formula  symmetry  system  theory  result  observed
SnCdF6  Pn-3  -  r²SCAN+rVV10  shear modulus 15 GPa; Young's modulus E 37 GPa  -
VTaO4 (100)  I4_1md  -  r2SCAN  adsorption energy of intact H2 (r²SCAN) -0.22 eV  -
K2SeS4  P-1  -  HSE06+D3  theoretical E_gap 2.0 eV  -
Li2GeO3  C2/c  -  PBEsol  volume 8 A^3/atom  Li2GeO3 (Cmc21): volume = 10.66 Å³/atom (diffraction)
Al3GaN4 (010)  Cm  -  r²SCAN+rVV10  E_surf 2.6 J/m^2  -
K4Li3Tl2Ga3F18  R-3m  (01-12) surface  r2SCAN  E_surf 0.5 J/m^2  -
InMgTe2  R-3m  -  r²SCAN+rVV10  ΔH_f -0.6 eV atom⁻¹  -
V2SnI6 (11-20)  R3m  -  r²SCAN+rVV10  E_surf 0.4 J/m^2  -